Formula, Symmetry, expt., Method, V/N [Å3/atom]
kotoite-type Mn3B2O6, -, volume 10.44 Å³/atom (diffraction), HSE, 10.4
VFeCoSi, F-43m, -, r²SCAN, 11.1
hexagonal ZnPtSc, P63/mmc, -, r²SCAN, 16.8
Nb9C8S2, P-6m2, -, GGA-PBE, 13.1
hexagonal UPH, P-6m2, -, r2SCAN+rVV10, 15.8
monoclinic BeFeMn3B3, Pm, -, r²SCAN, 8.6
hexagonal SrTh2O6, P63/mmc, -, r²SCAN, 15.1
CsRb2Au3Bi2, R3m, -, r2SCAN+rVV10, 34.7
orthorhombic AuGd, Immm, AuGd (Pm-3m): volume 23.19 Å³/atom (diffraction), r²SCAN, 24.4
Cs4Na2Se3, Cmcm, -, GGA-PBE, 43.9
rhombohedral Lu4Ba3O9, R32, Lu4Ba3O9 (R3): volume 16.24 Å³/atom (diffraction), r²SCAN, 16.2
monoclinic Nb4Cs3Se12, Cm, -, r2SCAN+rVV10, 31.1
tetragonal SnGe8Si, I-4, -, r²SCAN, 23.6
hexagonal Co3VTi2, P63/mmc, -, GGA-PBEsol, 12.3
trigonal TcMoW3N3, P3m1, -, r²SCAN, 11.4
trigonal Th2Na3CsF12, P-3, -, r²SCAN, 15.1